Mo8O23 (P2/c): theory against experiment

Formation energy
- expt.: -5823.8 kJ/mol, or -1.9471 eV/atom (formation enthalpy, 298 K)
- calculated, r2SCAN+U: -1.919 eV/atom

Volume
- expt.: 14.21 Å³/atom (diffraction)
- calculated, r2SCAN+U: 14.33 Å³/atom